MACE-MPA-0 (machine-learned potential) predicts that c-BP (under uniaxial strain of -1% in the [111] direction) has an average volume per atom of 11.5 Å³/atom. Experimentally, unstrained BP (F-43m) has a volume of 11.68 Å³/atom (diffraction).
PBEsol gives w-AlN (biaxially strained by -2% in the (0001) plane) an average volume per atom of 10.2 Å³/atom. In experiments on unstrained AlN (P63mc), the volume is 10.43 Å³/atom (diffraction).
PET-OMAD-S+D3(BJ) (machine-learned potential) gives GaAl$_{2}$N$_{3}$ (#156) (biaxially strained by -2% in the (0001) plane) an average volume per atom of 10.3 Å³/atom.
PBE gives NbMoCN (#156) an average volume per atom of 10.7 Å³/atom.
AM05 gives 3R-CaSi2 (R-3m) an average volume per atom of 21.9 Å³/atom. Experimentally, CaSi2 (P-3m1) has a volume of 22.25 Å³/atom (diffraction).
PET-OMat-S (machine-learned potential) predicts that MgTe (F-43m) has an average volume per atom of 34.6 Å³/atom. In the lab, MgTe (P63mc) shows a volume of 33.00 Å³/atom (diffraction).
CHGNet 0.3.0 (machine-learned potential) predicts that β-Pt$_{2}$Si (remark: doubtful: it relaxed to a cell whose proportions differ from the given one's by over 8%) has an average volume per atom of 15.1 Å³/atom. When Pt2Si (I4/mmm) is measured, the volume is 15.49 Å³/atom (diffraction).
PBE gives NaMgGe (#129) an average volume per atom of 24.2 Å³/atom.
LDA predicts that CdMgSe$_{2}$ (#160) has an average volume per atom of 26.2 Å³/atom.
optB88-vdW predicts that Ti3AlC (Pm-3m) has an average volume per atom of 14.6 Å³/atom.
r2SCAN gives CsCl-type PdCu (under 5 GPa) an average volume per atom of 12.9 Å³/atom. Measurements on PdCu (Pm-3m) at ambient pressure find a volume of 13.34 Å³/atom (diffraction).
PET-OMat-S (machine-learned potential) predicts that zinc-blende CdSe (F-43m) (at 1.5 GPa) has an average volume per atom of 29.0 Å³/atom. When CdSe (P63mc) at ambient pressure is measured, the volume is 28.05 Å³/atom (diffraction).
EAM (force field) predicts that B2 CoAl (#221) (under uniaxial strain of +1% in the [001] direction) has an average volume per atom of 11.0 Å³/atom.
LDA gives cubic Ca$_{3}$PCl$_{3}$ (biaxially strained by +3% in the (001) plane) an average volume per atom of 26.0 Å³/atom. Measurements on unstrained Ca3PCl3 (Pm-3m) find a volume of 26.22 Å³/atom (diffraction).
BLYP gives SiGe (P-6m2) (-3.6% biaxial strain in the (10-10) plane) an average volume per atom of 22.1 Å³/atom.
TPSS gives Ba2ZnN2 (I4/mmm) an average volume per atom of 22.5 Å³/atom. In experiments on it, the volume is 22.51 Å³/atom (diffraction).
PBE gives IrPdSi$_{2}$ (#123) an average volume per atom of 13.9 Å³/atom.
r2SCAN predicts that NaNSiO (#160) has an average volume per atom of 16.3 Å³/atom.
PBEsol predicts that B2 AuZn (#221) has an average volume per atom of 15.3 Å³/atom. Measurements on AuZn (Pm-3m) find a volume of 16.23 Å³/atom (diffraction).
PET-OMat-S (machine-learned potential) gives hexagonal MgB$_{2}$ an average volume per atom of 9.6 Å³/atom. Measurements on it find a volume of 9.68 Å³/atom (diffraction).
revPBE gives Ca2N (R-3m) (-0.75% biaxial strain in the (0001) plane) an average volume per atom of 23.9 Å³/atom. In experiments on unstrained Ca2N (R-3m), the volume is 24.02 Å³/atom (298 K, diffraction).
rigid-ion Morse (force field) predicts that MgZnO$_{2}$ (#166) (under uniaxial strain of -0.8% in the [1$\bar{1}$00] direction) has an average volume per atom of 9.2 Å³/atom.
PBEsol gives ZrV$_{3}$ (#225) an average volume per atom of 15.0 Å³/atom.
r2SCAN gives Rb$_{2}$PtC$_{2}$ (#164) an average volume per atom of 26.3 Å³/atom. Experimentally, it has a volume of 26.08 Å³/atom (diffraction).